Computed values

compound & space group & case & experiment & functional & remark & ionization energy [eV] \\
\hline
2H-tungsten(IV) sulfide & - & nanosheet, 2L & WS2 (R3m): ionisation energy 5.74 eV (film, 1 layer) & r²SCAN & - & 5.53 \\
orthorhombic tridymite (silicon(IV) oxide) & C222$_1$, #20 & (110) facet, 4.4 Å thin film & SiO2 (amorphous): ionisation energy 9.4 eV & DFT-LDA & - & 8.70 \\
monoclinic GaAlN$_2$ & Cm, #8 & (010) facet, 4.8 Å thin film & - & PBE0@PBE & - & 6.72 \\
Sn$_2$Pt$_2$Se$_5$S$_3$ & - & nanosheet & - & GGA-PBEsol & doubtful: the reference from which the result counts may be unsound & 5.36 \\
Zr$_4$N$_4$Cl$_3$Br & - & nanosheet & - & GGA-PBEsol & doubtful & 6.50 \\
Sn2BiNbO6 & R3 & sheet, 1 layer & - & MS2 & - & 5.72 \\
AlN & F-43m & (110) surface, 15.5 Å film & AlN (P63mc): ionisation energy 9.5 eV (air-exposed epitaxial film, unchanged after sputter and anneal, synchrotron ARUPS) & HSE & - & 6.49 \\
germanium & - & (110) facet, film thickness: 8.0 Å, termination: H & - & GGA-PBE & - & 4.44 \\
orthorhombic ScAlN$_2$ & Pna2$_1$, #33 & (010) facet, 6.8 Å thin film & - & HSE & - & 5.29 \\
anhydrite II (anhydrous calcium sulfate) & - & (100) facet, 3.5 Å thin film & - & GGA-PBEsol & - & 7.16 \\
monoclinic Hf$_3$S$_4$Se$_2$ & Cm, #8 & nanosheet, 2L & - & DFT-LDA & - & 6.01 \\
monoclinic Sc$_2$BiSbSe$_4$Te$_2$ & Cm, #8 & nanosheet, 1-layer & - & PBE+D3(BJ) & doubtful & 4.53 \\
tellurium(IV) oxide & - & film, in (001) orientation,, thickness of about 9 Å, with substitution of the outermost Te by Se & - & HSE06@PBE & - & 7.20 \\
Sc2In2AlN5 & Imm2 & (010) surface, 4.6 Å film & - & GGA-PBE & - & 4.05 \\
orthorhombic BaCl2 & Pnma & (001) surface, 18.7 Å film & - & PBE0@PBE & - & 7.96 \\
monoclinic Ga$_3$AlN$_4$ & Cm, #8 & (010) facet, 4.7 Å thin film & - & HSE06@PBE & - & 6.41 \\